At the revPBE level, tetragonal Hf₃Ge₂ (hafnium germanide) in No. 127 shows an E_form of -0.66 eV per atom.

According to MS2, cubic Laves phase NdPt₂ has an E_form of -1.06 eV per atom. Measurements on it find a formation enthalpy of -293.8 kJ/mol (powder, direct synthesis calorimetry).